formula; space group; case; expt.; functional; remark; result
trigonal B2NP; P3m1; -; -; SCAN; -; calculated direct band gap 1.111 eV
monoclinic Cd2Hg2SeTe3; Cm; -; -; SCAN; doubtful: it includes the strain energy of another functional's geometry; ΔH_mix relative to Cd4SeTe3 (Cm) and Hg4SeTe3 (Cm) 3.243 meV atom⁻¹
MgCdTe2; R3m; (11-20) surface, 9.3 Å film; -; PBE+D3; doubtful: it includes the strain energy of another functional's geometry; surface energy 0.38 J m⁻²
chalcopyrite MgSiAs2; I-42d; -; band gap = 1.83 eV; PBEsol+D3(BJ); -; calculated direct band gap 1.111 eV
trigonal Al5As4GaSb2; P3m1; -; -; optB88-vdW; doubtful: it includes the strain energy of another functional's geometry; E_form -0.41 eV atom⁻¹
BaCd2Sb2; P-3m1; -; -; PET-MAD-S 1.6 (machine-learned potential); -; average volume per atom 32.7 Å3/atom
InGa2P2As; Imm2; (100) surface, 6.1 Å film; -; DFT (PBE); -; ionization potential (IP) 5.15 eV
orthorhombic BN; Fmm2; nanosheet, 4 layers; -; rev-vdW-DF2; -; ionization potential (IP) 5.86 eV
rhombohedral Ge2PbSi; R3m; Pb_Si^× defect, 28-atom cell, from the pure elements; -; DFT (LDA); doubtful: it includes the strain energy of another functional's geometry; E_form 0.16 eV
orthorhombic Al6Co2CuNiPt2; Pmm2; -; -; DFT (PBE); doubtful: it includes the strain energy of another functional's geometry; E_form -0.62 eV atom⁻¹
monoclinic Ga3InP4; Cm; -; -; HSE06@PBE; -; calculated bandgap energy 1.65 eV
monoclinic Ge2O6Ti; C2; -; -; SevenNet-0 (machine-learned potential); -; bulk modulus 21 GPa
tetragonal GeO2 (001) surface; -; 8.7 Å film; -; DFT (PBE); doubtful: it includes the strain energy of another functional's geometry; surface energy 1.72 J m⁻²
monoclinic CdCl4Hg3S8Sb4; Pm; -; -; PBE0@PBE; -; calculated bandgap energy 2.68 eV
rhombohedral Al3O6Sc; R3; -; -; MACE-MPA-0 (machine-learned potential); -; E_form -3.25 eV atom⁻¹
orthorhombic N2NbTa; Pmma; Pb_Nb defect, 1 in 8; -; LAK; doubtful: it includes the strain energy of another functional's geometry; substitution energy E_sub 6.44 eV
epsilon-FeSi; P213; (001) surface, 6.6 Å film; -; SevenNet-0 (machine-learned potential); -; surface energy 1.95 J m⁻²
Na2CdCl4; Pbam; (010) surface, 11.8 Å film; -; PET-MAD-S 1.6 (machine-learned potential); -; surface energy 0.26 J m⁻²
rhombohedral BInP2; R3m; -; -; DFT (LDA); -; density of electronic states g(E) within roughly 0.4 eV on either side of the Fermi level 0.126 states/eV per atom
rhombohedral AgBiClP; R3m; nanosheet, 1 layer; -; rev-vdW-DF2; doubtful: the gap is so narrow that the bands may be inverted; conduction-band effective mass 0.19 m_0
monoclinic GeSi5Sn2; Cm; V_Sn^× defect (next to 1 Ge, 2 Si and 1 Sn), 32-atom cell; -; DFT (PBE); -; "average displacement of first-nearest-neighbor atoms away from the defect site -0.502 Å; largest displacement of a host atom 1.198 Å"
orthorhombic Ga5P2Sb3; Imm2; -; -; DFT (r2SCAN); -; E_form -0.29 eV atom⁻¹
anatase O2Ti; -; Nb_Ti defect, 1 in 10; -; revPBE; doubtful: it includes the strain energy of another functional's geometry; substitution energy E_sub 1.39 eV
rhombohedral Al5As3P2 (11-20) surface; R3m; 8.0 Å film; -; PBE+D4; -; ionization potential (IP) 5.50 eV
ThCr2Si2-type Co2LaP2 (101) surface; -; 7.1 Å film; -; DFT (PBE); doubtful: it includes the strain energy of another functional's geometry; surface energy 1.37 J m⁻²
rhombohedral MoNaO2 (11-20) surface; R-3m; 7.1 Å film; -; DFT (PBEsol); -; electron work function 2.48 eV
rock-salt CZr (110) surface; Fm-3m; 6.6 Å film; CZr (Fm-3m): mean surface energy = 0.9 J/m²; DFT (PBEsol); -; surface energy 3.41 J m⁻²
BiSbTe3; -; Si substituting for Sb in a sheet, under +0.8% of biaxial strain in its plane, 25% Si; -; r²SCAN+D3(BJ); -; electron work function 5.11 eV
CdI2-type Se2Sn; -; -; band gap = 1.31 eV (indirect absorption edge at 5-300 K); r²SCAN+D3(BJ); -; "calculated widest gap in the density of states around E_F 0.566 eV; calculated ε(lowest unoccupied) − ε(highest occupied) 0.566 eV"
1H-AlCaSi (11-20) surface; -; 8.4 Å film; -; PBE+D3; -; density of electronic states g(E) within roughly 0.2 eV on either side of the Fermi level 0.513 states/eV per atom
monoclinic In2SSe; C2/m; nanosheet, 1 layer; -; LAK; -; electron affinity χ 3.59 eV
monoclinic GeSb2SnTe5 (010) surface; Cm; 6.2 Å film; -; DFT (LDA); -; electron affinity χ 3.94 eV